Calculated properties

Ru9Pt (No. 187); PET-MAD-S 1.6 (machine-learned potential); energy of formation 0.0 eV/atom
MnGa2Ge (No. 136); DFT-PBE; energy of formation -0.1 eV/atom
Li2HgSiTe4 (No. 121); PBE+D3; energy of formation -0.4 eV/atom
Cu3Ag3Sn2 (No. 99); RPBE (remark: doubtful: it includes the strain energy of another functional's geometry); energy of formation 0.1 eV/atom
Mn2PI (No. 166); DFT-PBEsol (remark: not the ground state); energy of formation -0.2 eV/atom
PbRu2HfO6 (No. 123); DFT-r2SCAN; energy of formation -1.3 eV/atom
ordered WReSe0.5Te3.5 (No. 156); MACE-MPA-0 (machine-learned potential) (remark: doubtful: it includes the strain energy of another functional's geometry); energy of formation 0.0 eV/atom
VCrCSi (No. 160); PET-OMat-S (machine-learned potential); energy of formation -0.3 eV/atom
CrSb (Cmcm); DFT (LDA) (remark: doubtful: it includes the strain energy of another functional's geometry); energy of formation 0.2 eV/atom; vs experiment: CrSb (P63/mmc): formation enthalpy = -6 kJ/mol (give or take 0.028, at 298 K, by direct synthesis calorimetry)
SnBi2Te4 (R-3m); rev-vdW-DF2; energy of formation -0.3 eV/atom; vs experiment: formation enthalpy = -170.5 kJ/mol (298 K, EMF)
Pb2ZrSnO6 (Pmm2); SevenNet-0 (machine-learned potential); energy of formation -1.9 eV/atom
B2Al5P2As5 (No. 160); PET-MAD-S 1.6 (machine-learned potential); energy of formation -0.3 eV/atom